{"compound": "L10 FeNi", "space_group": "P4/mmm", "system": "-3% axial strain in the [100] direction", "method": "DFT-r2SCAN", "lattice parameter c [Å]": 3.585, "ρ [g/cm^3]": 8.645, "average nearest-neighbor distance [Å]": 2.441, "shortest Fe–X distance (X in the first shell) [Å]": 2.441, "maximum distance from Fe to its first-shell neighbors [Å]": 2.514, "experimental value": "unstrained FeNi (tetrataenite, P4/mmm): a = 2.533, c = 3.582 Å (X-ray diffraction), density = 8.28 g/cm³"}
{"compound": "3R-MoSe2", "system": "+0.5% axial strain in the [1-100] direction", "method": "HSE06+D3", "lattice parameter c [Å]": 19.59, "ρ [g/cm^3]": 6.963, "average nearest-neighbor distance [Å]": 2.506, "shortest Mo–X distance (X in the first shell) [Å]": 2.505, "maximum distance from Mo to its first-shell neighbors [Å]": 2.510, "mean strain normal to the load axis [%]": -0.127, "experimental value": "unstrained MoSe2 (3R, R3m): a = 3.292, c = 19.392 Å; unstrained MoSe2 (hexagonal, P63/mmc): density = 6.9 g/cm³ (298 K)"}
{"compound": "F2O6Sb2Zr", "space_group": "P-3m1", "method": "r2SCAN+D3(BJ)", "remark": "doubtful", "lattice parameter c [Å]": 5.084}
{"compound": "velikite (Cu2HgS4Sn)", "system": "-2.4% axial strain in the [100] direction", "method": "DFT-r2SCAN", "lattice parameter c [Å]": 11.04, "ρ [g/cm^3]": 5.618, "average nearest-neighbor distance [Å]": 2.353, "shortest S–X distance (X in the first shell) [Å]": 2.303, "maximum distance from S to its first-shell neighbors [Å]": 2.565, "mean strain normal to the load axis [%]": 0.990, "experimental value": "unstrained Cu2HgS4Sn (tetragonal, I-42m): c = 10.895 Å, density = 5.66 g/cm³ (from X-ray cell)"}
{"compound": "cerium titanium aluminum oxide (Ce2TiAlO6)", "space_group": "R-3", "method": "DFT-PBEsol", "remark": "doubtful", "lattice parameter c [Å]": 13.00}
{"compound": "Br5Cs2ITh", "space_group": "I4mm", "system": "-1.6% axial strain in the [100] direction", "method": "DFT-HSE06", "lattice parameter c [Å]": 11.84, "ρ [g/cm^3]": 4.320, "average nearest-neighbor distance [Å]": 3.126, "shortest Cs–X distance (X in the first shell) [Å]": 4.041, "maximum distance from Cs to its first-shell neighbors [Å]": 4.191, "mean strain normal to the load axis [%]": 0.486}
{"compound": "ScZrCo2 intermetallic", "space_group": "Cmmm", "method": "DFT-r2SCAN", "remark": "doubtful: two programs disagree under PBEsol", "lattice parameter c [Å]": 6.373}
{"compound": "F", "space_group": "P2_1/c", "method": "rVV10", "lattice parameter c [Å]": 5.646, "ρ [g/cm^3]": 2.250, "average nearest-neighbor distance [Å]": 1.440, "interaxial angle β in the conventional cell [deg]": 120.3, "experimental value": "F2 (solid): density = 1.9 g/cm³"}
{"compound": "Si2GeSn", "space_group": "P3m1", "system": "-2% biaxial strain in the (10-10) plane", "method": "DFT-PBEsol", "lattice parameter c [Å]": 6.610, "ρ [g/cm^3]": 4.420, "average nearest-neighbor distance [Å]": 2.424, "shortest Ge–X distance (X in the first shell) [Å]": 2.371, "maximum distance from Ge to its first-shell neighbors [Å]": 2.546, "strain perpendicular to the (10-10) plane [%]": 1.348}
{"compound": "palladium platinum hydride (PdPtH6)", "space_group": "R-3", "system": "-1.6% (10-10) biaxial strain", "method": "DFT-r2SCAN", "lattice parameter c [Å]": 11.34, "ρ [g/cm^3]": 7.628, "average nearest-neighbor distance [Å]": 1.679, "shortest Pd–X distance (X in the first shell) [Å]": 1.716, "maximum distance from Pd to its first-shell neighbors [Å]": 1.726, "strain perpendicular to the (10-10) plane [%]": 1.310}
{"compound": "ordered ZrIn0.5Al0.5", "space_group": "P4/mmm", "system": "-0.5% (100) biaxial strain", "method": "DFT-r2SCAN", "lattice parameter c [Å]": 8.662, "ρ [g/cm^3]": 6.592, "average nearest-neighbor distance [Å]": 2.981, "shortest Zr–X distance (X in the first shell) [Å]": 2.956, "maximum distance from Zr to its first-shell neighbors [Å]": 3.181, "strain perpendicular to the (100) plane [%]": 0.334}
{"compound": "RuSn2 intermetallic", "space_group": "I4/mcm", "system": "-0.8% (100) biaxial strain", "method": "DFT-r2SCAN", "lattice parameter c [Å]": 5.721, "ρ [g/cm^3]": 9.673, "average nearest-neighbor distance [Å]": 2.777, "shortest Sn–X distance (X in the first shell) [Å]": 2.777, "maximum distance from Sn to its first-shell neighbors [Å]": 3.548, "strain perpendicular to the (100) plane [%]": 0.594, "experimental value": "unstrained RuSn2 (I4/mcm): a = 6.389, c = 5.693 Å (diffraction)"}
{"compound": "tetragonal BaNi2As2", "space_group": "I4/mmm", "method": "DFT-r2SCAN", "remark": "doubtful: two programs disagree under PBEsol", "lattice parameter c [Å]": 11.99, "experimental value": "a = 4.112, c = 11.54 Å"}
{"compound": "Hg3SeTe2", "space_group": "I-4m2", "system": "-1.5% uniaxial strain along [100]", "method": "DFT-r2SCAN", "lattice parameter c [Å]": 19.38, "ρ [g/cm^3]": 7.770, "average nearest-neighbor distance [Å]": 2.768, "shortest Te–X distance (X in the first shell) [Å]": 2.825, "maximum distance from Te to its first-shell neighbors [Å]": 2.830, "mean strain normal to the load axis [%]": 0.546}
{"compound": "TeO3", "space_group": "R-3c", "system": "-0.8% biaxial strain in the (10-10) plane", "method": "DFT-r2SCAN", "lattice parameter c [Å]": 12.97, "ρ [g/cm^3]": 6.391, "average nearest-neighbor distance [Å]": 1.912, "shortest Te–X distance (X in the first shell) [Å]": 1.910, "maximum distance from Te to its first-shell neighbors [Å]": 1.915, "strain perpendicular to the (10-10) plane [%]": 0.457, "experimental value": "unstrained TeO3 (R-3c): a = 4.908, c = 13.061 Å (diffraction), density = 5.07 g/cm³"}
{"compound": "AlB2-type B2Nb", "space_group": "P6/mmm", "system": "+1.6% (10-10) biaxial strain", "method": "DFT-r2SCAN", "lattice parameter c [Å]": 3.375, "ρ [g/cm^3]": 6.703, "average nearest-neighbor distance [Å]": 2.002, "shortest Nb–X distance (X in the first shell) [Å]": 2.452, "maximum distance from Nb to its first-shell neighbors [Å]": 2.474, "strain perpendicular to the (10-10) plane [%]": -0.748, "experimental value": "unstrained B2Nb (hexagonal, P6/mmm): density = 6.92 g/cm³; unstrained B2Nb (ε, hexagonal, P6/mmm): a = 3.089, c = 3.303 Å"}